DFT results

formula	symmetry	system	functional	remark	result	expt.
orthorhombic GaAlAs$_{2}$	Pmm2	-	DFT (r2SCAN)	-	formation energy per atom -0.5 eV per atom	-
C12H14Cl2P2O8	P-1	-	r2SCAN+D3(BJ)	doubtful	CBM effective mass 2.89 mₑ	-
Li4PtO4	I4/m	-	PBEsol+SOC	-	N(E) within ~0.2 eV of E$_{F}$ 0.522 states/eV per atom	-
rhombohedral Mg$_{4}$ZnTe$_{5}$	R$\bar{3}$m	-	WC	-	formation energy per atom -0.7 eV per atom	-
orthorhombic SrPdFeAs$_{2}$	F222	-	hybrid DFT (HSE06)	doubtful: it includes the strain energy of another functional's geometry	formation energy per atom -0.7 eV per atom	-
orthorhombic Ti$_{4}$MnCo	Cmmm	-	DFT (r2SCAN)	-	ρ 5.957 g/cc; average distance from each atom to its closest neighbor 2.562 Å; cell length a 4.228 Å; b lattice parameter 9.539 Å; c lattice constant 4.221 Å; mean distance between the manganese site and the 8 closest atoms 2.565 Å	-
tetragonal KSrAs	P4/nmm	on the lattice of KSrSb	DFT (r2SCAN)	-	energy at which optical absorption first reaches 10 per micrometre 2.071 eV; reflectance at 589 nm 27.41 %; refractive index n (λ = 589 nm) 3.102; Im(ñ) at 589 nm 0.517; refractive index n (λ = 193 nm) 0.941; Im(ñ) at 193 nm 0.822	-
tetragonal LaMnNP	P4/nmm	spins ferromagnetic	optB88-vdW	-	magnetic moment 0.3 μ_B/atom	-
monoclinic Ca$_{2}$RuRhO$_{6}$	C2/m	-	PET-OMat-S (machine-learned potential)	-	volume per atom 11 A^3/atom	-
Cd2Pb3Sn3S8	Pmm2	+1% uniaxial strain along [100]	SOGGA	-	strain energy 0.429 meV per atom; uniaxial normal stress (compression negative) 0.641 GPa	-
tetragonal Ni$_{2}$CuSn	P4/mmm	-	hybrid DFT (HSE06)	doubtful: it includes the strain energy of another functional's geometry	formation energy per atom -0.1 eV per atom	-
orthorhombic PdNi$_{2}$AgIn$_{2}$	Cmmm	-	PET-OMat-S (machine-learned potential)	-	lowest Γ-point phonon frequency excluding acoustic modes (imaginary reported as negative) 35.97 cm⁻¹	-
CdBe2HgTe4	I-42m	-	DD-RSH-CAM	-	calculated band gap 1.8 eV	-
orthorhombic GaAlO$_{3}$	Pnma	-	DFT-PBEsol	-	calculated direct band gap 2.768 eV	GaAlO3 (alloy, R-3c): band gap = 6.45 eV (film, XPS energy-loss onset)
Ba4Ge	I4/m	-	DFT (r2SCAN)	-	elastic stiffness constant C$_{33}$ 39.15 GPa; elastic stiffness constant C$_{44}$ 6.89 GPa; Poisson's ratio (Voigt–Reuss–Hill average) 0.315	-
tetragonal Ta$_{4}$AlW$_{5}$	P4/mmm	+1.2% biaxial strain in the (100) plane	DFT-PBEsol	-	N(E) within ~0.2 eV of E$_{F}$ 0.758 states/eV per atom; strain energy 5.455 meV per atom; average in-plane stress (tensile positive) 4.273 GPa	-